DFT results

| Crystal | Symmetry | Theory | Remark | Formation energy from the elements [eV/atom] | lab value |
|---|---|---|---|---|---|
| alpha-silicon nitride | - | DFT-PBEsol | - | -1.3 | formation enthalpy = -828.7 kJ/mol (powder, 298.15 K, fluorine combustion calorimetry) |
| C₂NbTa₂V | P3m1 | rev-vdW-DF2 | doubtful: it includes the strain energy of another functional's geometry | -0.5 | - |
| orthorhombic beryllium silicon nitride | Pna2₁ | PET-OMat-S (machine-learned potential) | - | -1.3 | - |
| cadmium chromate (CdCrO₄) | I4₁/amd | DFT-PBE | doubtful: it includes the strain energy of another functional's geometry | -1.5 | - |